Computed values

| Crystal | Space group | Method | Lattice constant a [Å] | Lattice parameter b [Å] | Cell parameter along the c axis [Å] | Interaxial angle β [°] | measured |
|---|---|---|---|---|---|---|---|
| Li2In2SiSe6 | Cc | r2SCAN0 | 12.711 | 7.432 | 12.648 | 109.68 | a = 12.621, b = 7.379, c = 12.58 Å (single crystal, 296 K, single-crystal diffraction, on the paper's own axes) |